Calculated properties

Formula & Space group & System & Functional & Remark & Result & expt. \\
\hline
CuZn2AlTe4 & #121 & In incorporated on the Al sublattice (InAl), 1/5 substitution & B3LYP & - & calculated largest gap near EF 2.098 eV; calculated energy separation between the highest filled and lowest empty states 2.098 eV & - \\
Ca6Si2O & #14 & Mg incorporated on the Ca sublattice (MgCa) (site 1 of 3), 1/24 substitution & HSE06 hybrid DFT & - & calculated largest gap near EF 0.566 eV; calculated energy separation between the highest filled and lowest empty states 0.566 eV & - \\
MgSnO2 & #39 & neutral F at an interstitial site (F_i), 32-atom supercell & rVV10 & - & calculated largest gap near EF 1.398 eV; calculated energy separation between the highest filled and lowest empty states 0.000 eV & - \\
ZnGeO3 & #62 & Te incorporated on the Zn sublattice (TeZn), 1/8 substitution & HSE06 hybrid DFT & - & calculated largest gap near EF 2.827 eV; calculated energy separation between the highest filled and lowest empty states 2.827 eV & - \\
CsRbTeF6 & #143 & neutral Li at an interstitial site (Li_i), 27-atom supercell & HSE06 hybrid DFT & - & calculated largest gap near EF 2.638 eV; calculated energy separation between the highest filled and lowest empty states 1.978 eV; M_tot per cell 1 μB & - \\
Al2TeSe & #156 & Zn incorporated on the Al sublattice (ZnAl) (site 2 of 4), 1/16 substitution & HSE06+D3(BJ) & - & calculated largest gap near EF 1.115 eV; calculated energy separation between the highest filled and lowest empty states 0.000 eV & - \\
LaAuOS & #4 & N incorporated on the O sublattice (NO) (site 2 of 2), 1/8 substitution & HLE17 & - & calculated largest gap near EF 1.664 eV; calculated energy separation between the highest filled and lowest empty states 0.000 eV & - \\
TiVRhGa & #216 & Cu incorporated on the Rh sublattice (Cu_Rh), 1/8 substitution & r2SCAN meta-GGA & - & calculated largest gap near EF 0.300 eV; calculated energy separation between the highest filled and lowest empty states 0.300 eV & - \\
H4MnAs3NS6 & #146 & P incorporated on the N sublattice (PN), 1/4 substitution & HSE06 hybrid DFT & - & calculated largest gap near EF 2.844 eV; calculated energy separation between the highest filled and lowest empty states 2.844 eV; M_tot per cell 20 μB; max. atomic spin moment ms 4.534 μB & undoped H4MnAs3NS6 (R3): band gap 2.08 eV (optical absorption edge) \\
Ti5Pt5Ge3Si2 & #160 & Hf incorporated on the Ti sublattice (HfTi) (site 5 of 5), 6.67% Hf doping & r2SCANh+SOC & - & calculated largest gap near EF 1.543 eV; calculated energy separation between the highest filled and lowest empty states 1.543 eV & - \\
Ba2TbSbO6 & #225 & - & HSE06 hybrid DFT & doubtful & calculated largest gap near EF 4.448 eV & - \\
ScIn5CN5 & #1 & large pair separation & HSE06 hybrid DFT & - & calculated largest gap near EF 0.291 eV; calculated energy separation between the highest filled and lowest empty states 0.000 eV; M_tot per cell 2 μB; max. atomic spin moment ms 0.602 μB & - \\
La2H2Cl3I & P3m1 & - & MN12-SX & - & calculated largest gap near EF 4.441 eV; calculated energy separation between the highest filled and lowest empty states 4.441 eV & - \\
Fr4TeO5 & #79 & vanadium incorporated on the Te sublattice, 1/4 substitution & DD-RSH-CAM & doubtful: the cell's symmetry or starting geometry may have kept it from a lower structure & calculated largest gap near EF 2.603 eV; calculated energy separation between the highest filled and lowest empty states 2.603 eV; max. atomic spin moment ms 0.335 μB & - \\
CaTa2O6 & #12 & - & HSE06 hybrid DFT & - & calculated largest gap near EF 5.895 eV; calculated energy separation between the highest filled and lowest empty states 5.895 eV & CaTa2O6 (phase not stated): band gap 4.0 eV \\
MgHN & #40 & C incorporated on the N sublattice (CN), 1/16 substitution & DFT (PBEsol) & - & calculated largest gap near EF 1.613 eV; calculated energy separation between the highest filled and lowest empty states 0.310 eV & - \\
K2PbO2 & #2 & N incorporated on the O sublattice (NO) (site 1 of 4), 1/16 substitution & HSE06 hybrid DFT & - & calculated largest gap near EF 2.268 eV; calculated energy separation between the highest filled and lowest empty states 2.268 eV; M_tot per cell 1 μB; max. atomic spin moment ms 0.783 μB & - \\
RbAu3Si & R3 & As substituting for Si, 1 in 7 & HSE06 hybrid DFT & - & calculated largest gap near EF 0.424 eV; calculated energy separation between the highest filled and lowest empty states 0.000 eV & - \\
MnSe & Amm2 & As substituting for Se (5-fold site), 1 in 12 & HSE06 hybrid DFT & - & calculated largest gap near EF 1.296 eV; calculated energy separation between the highest filled and lowest empty states 0.827 eV; M_tot per cell 1 μB; max. atomic spin moment ms 4.543 μB & undoped MnSe (NaCl type, Fm-3m): band gap 2.5 eV \\
tetragonal BaWO4 & - & Zr incorporated on the W sublattice (ZrW), 1/8 substitution & HSE06 hybrid DFT & - & calculated largest gap near EF 4.349 eV; calculated energy separation between the highest filled and lowest empty states 0.000 eV; M_tot per cell 2 μB; max. atomic spin moment ms 0.466 μB & - \\
HgZn2S3 & #146 & neutral Zn-on-Hg antisite defect (ZnHg) (site 1 of 2), 24-atom supercell & WC & - & calculated largest gap near EF 0.997 eV; calculated energy separation between the highest filled and lowest empty states 0.997 eV & - \\
Ti4Pt3NiGe4 & #115 & Sb incorporated on the Ge sublattice (SbGe) (4-fold site), 1/16 substitution & HSE06 hybrid DFT & - & calculated largest gap near EF 0.932 eV; calculated energy separation between the highest filled and lowest empty states 0.000 eV & - \\
Zn4S3Te & #115 & neutral O at an interstitial site (O_i), 32-atom supercell & HSE06 hybrid DFT & - & calculated largest gap near EF 2.220 eV; calculated energy separation between the highest filled and lowest empty states 2.220 eV & - \\
Ca2Zn2As3 & #2 & neutral Ca-site vacancy (VCa) (6-fold site), 28-atom supercell & OFR2 & - & calculated largest gap near EF 0.481 eV; calculated energy separation between the highest filled and lowest empty states 0.000 eV & - \\
Pb4SSe2Te & Cmmm & neutral O interstitial, 32-atom cell & TASK & - & calculated largest gap near EF 1.251 eV; calculated energy separation between the highest filled and lowest empty states 1.251 eV & - \\
BaZrGeO5 & #15 & Bi incorporated on the Ge sublattice (BiGe), 1/4 substitution & DFT (PBEsol) & - & calculated largest gap near EF 2.417 eV; calculated energy separation between the highest filled and lowest empty states 0.098 eV & - \\
CuInAl4O8 & #216 & neutral Al-on-In antisite defect (AlIn), 56-atom supercell & HISS & doubtful & calculated largest gap near EF 2.553 eV & - \\
chalcopyrite CuAlSe2 & - & Sn incorporated on the Cu sublattice (SnCu), 1/10 substitution & SCAN+rVV10 & - & calculated largest gap near EF 1.423 eV; calculated energy separation between the highest filled and lowest empty states 0.000 eV & undoped CuAlSe2 (I-42d): band gap 2.67 eV (direct) \\
Mo2S2SeTe & - & P substituting for Se in a sheet, 1 in 6 & r2SCAN+rVV10 & - & calculated largest gap near EF 1.073 eV; calculated energy separation between the highest filled and lowest empty states 0.303 eV & - \\
cubic BaZrO3 & Pm-3m & neutral F interstitial, 40-atom cell & HSE06 hybrid DFT & - & calculated largest gap near EF 2.214 eV; calculated energy separation between the highest filled and lowest empty states 2.163 eV; M_tot per cell 1 μB; max. atomic spin moment ms 0.670 μB & undoped BaZrO3 (cubic perovskite, Pm-3m): band gap 5.3 eV \\
Cd4Se3Te & #6 & neutral Cd-site vacancy (VCd) (site 2 of 4), 32-atom supercell & HSE06 hybrid DFT & - & calculated largest gap near EF 1.504 eV; calculated energy separation between the highest filled and lowest empty states 0.000 eV & - \\
LaNbO4 & I41/a & Rh substituting for Nb, 1 in 8 & HSE06 hybrid DFT & doubtful & calculated largest gap near EF 2.735 eV & LaNbO4 (C2/c): optical gap 4.35 eV (from a fit that allows for excitons, at an unstated temperature, by diffuse reflectance, on a powder) \\